Computed values

Experiment gives MoSe1.5Te0.5 (alloy, P63/mmc) an optical gap of 1.42 eV (1 layer, photoluminescence peak). With PBE+D3(BJ), we obtain for trigonal ordered MoSe1.5Te0.5 (space group P3m1, No. 156) a calculated lowest direct bandgap of 1.113 eV.
With GFN1-xTB (tight binding), we obtain for orthorhombic ordered Si0.125Ge0.875 (space group Pmm2, No. 25) an atomic volume of 24 Å³ per atom.
With PBE+D3(BJ), we obtain for trigonal Mo1 Se3 Te1 W1 (space group P3m1, No. 156) (-1.5% [1-100] uniaxial strain) (remark: without LO-TO splitting) a highest phonon wavenumber at q = 0 (without LO–TO splitting) of 345 cm^-1.
As measured, MgSnO3 (phase not stated) has an optical gap of 3.38 eV (film, direct allowed, spray-deposited from 1:1 Mg:Sn solution, annealed at 500 C, Tauc plot). With DFT-PBE, we obtain for ilmenite-type MgSnO3 a calculated energy gap of 2.6 eV.
Calculations on monoclinic Lu1 O8 Sc1 Ta2 (space group Cm, No. 8) (-1% [100] uniaxial strain) with DFT-r2SCAN yield a CBM effective mass of 0.98 m_e.
Calculations on hexagonal ordered In0.5Ga0.5Te (space group P-6m2, No. 187) with PBE+D3(BJ) yield a C44 of 9.68 GPa and a Voigt-Reuss-Hill Poisson ratio ν_VRH of 0.248.
With AM05, we obtain for monoclinic In1 N3 Sc2 (space group C2/m, No. 12) (+4.5% shear deformation between [001] and [010]) a calculated energy gap of 1.0 eV.
When HgGa2Se4 (I-4) is measured, the smallest direct gap is 1.95 eV (thiogallate, 300 K, optical). Calculations on defect chalcopyrite HgGa2Se4 with PW91 yield a calculated lowest direct bandgap of 0.986 eV.